| compound | space group | system | method | remark | calculated energy gap [eV] | observed |
|---|---|---|---|---|---|---|
| GeBiSb3Te7 | #156 | - | rev-vdW-DF2 | - | 0.17 | - |
| Y2BiO2 | #139 | +1.5% biaxial strain in the (001) plane | DFT (r2SCAN) | - | 0.00 | unstrained Y2BiO2 (I4/mmm): band gap 0 eV (a metal, no gap) |
| GaB3N3P | Pmm2 | - | PBEsol+D3(BJ) | - | 1.31 | - |
| Sn4SSeTe2 | #10 | +3% biaxial strain in the (001) plane, other dimensions held | PBE0 | - | 0.66 | - |
| B11 TiAg | - | -1.5% uniaxial strain along [100] | DFT (LDA) | - | 0.00 | - |
| AgPO3 | #160 | - | rev-vdW-DF2 | - | 1.17 | - |
| WMoO6 | P4mm | -1.5% biaxial strain in the (001) plane | PBEsol0 | - | 1.88 | - |
| BeLa2Sb2S | #187 | - | hybrid DFT (HSE06) | - | 0.80 | - |
| Ge4SSe3 | #6 | +3.6% uniaxial strain along [100] | HSE06@PBE | - | 1.61 | GeS0.25Se0.75 (alloy, Pnma): band gap 1.27 eV (nanostructure, diffuse reflectance) |
| epsilon-FeSi | P213 | -1.6% uniaxial strain along [111] | HSE03 | doubtful: the step to a band edge, which was taken from another method's bands, may not hold here | 1.21 | unstrained FeSi (ε, B20, P213): band gap 0.06 eV |
| KBiTi2O6 | #225 | - | DFT-PBE | - | 1.44 | K0.5Bi0.5TiO3 (alloy, P4mm): optical gap 3.01 eV (ceramic, direct, UV-visible) |
| Zn2SnGeO6 | R3 | +1.5% biaxial strain in the (0001) plane | DFT (r2SCAN) | - | 2.31 | - |
| AlB3N4 | #187 | - | hybrid DFT (HSE06) | - | 4.35 | - |
| AlB7N8 | Cmm2 | -2% uniaxial strain along [001] | HSE06@PBE | - | 5.31 | - |
| cuprite Cu2O | - | - | GW (G0W0 from PBE) | - | 0.79 | band gap 2.17 eV (cubic, 298 K) |
| SnCuO2 | #99 | at 4 GPa | PBE+D3(BJ) | - | 0.00 | - |